First-principles data

K-Pt-Tl compound KPtTl in Pnma, orthorhombic | DFT (r2SCAN) | volume: 26.1 Å³/atom
Rb2NiF5 in P4/mmm | r²SCAN+U | volume: 18.0 Å³/atom
Ba-Au-In compound BaAuIn₃ in I4mm, tetragonal | r²SCAN+rVV10 | volume: 27.3 Å³/atom
Au3TaTe4 in P-43m | DFT (PBEsol) | volume: 29.8 Å³/atom
LuSI in Pmmn, orthorhombic | DFT (r2SCAN) | volume: 34.1 Å³/atom
Ni3GaTe2 in P63/mmc | DFT (LDA) | volume: 17.0 Å³/atom
TaSnSeS in P3m1, trigonal | DFT (r2SCAN) | volume: 22.3 Å³/atom
K₂TlF₃ (potassium thallium fluoride) in I4/mmm, tetragonal | r²SCAN+rVV10 | volume: 19.4 Å³/atom
TlK₂SbO₃ in Cm, monoclinic | DFT (r2SCAN) | volume: 24.1 Å³/atom
Li-Ag-Bi compound Li₂AgBi in Fm-3m, cubic | DFT (r2SCAN) | volume: 18.7 Å³/atom [experiment: Li2AgBi (F-43m): volume = 19.10 Å³/atom (diffraction)]
AlAsF₆ in R-3, rhombohedral | DFT (r2SCAN) | volume: 12.3 Å³/atom
XeCl₂ (xenon dichloride) in I4/mmm, tetragonal | r²SCAN+D3 | volume: 43.4 Å³/atom
Na₃H₃O₂ in Imm2, orthorhombic | DFT (r2SCAN) | volume: 10.9 Å³/atom
CsAg₂As (cesium silver arsenide) in R-3m, rhombohedral | DFT (PBE) | volume: 31.6 Å³/atom
Cu6TaVSe8 in P-4m2 | DFT (r2SCAN) | volume: 22.2 Å³/atom
Y-Mg-Ag-Pb compound Y₂MgAgPb₂ in Immm, orthorhombic, spin-restricted | DFT (r2SCAN) | volume: 25.7 Å³/atom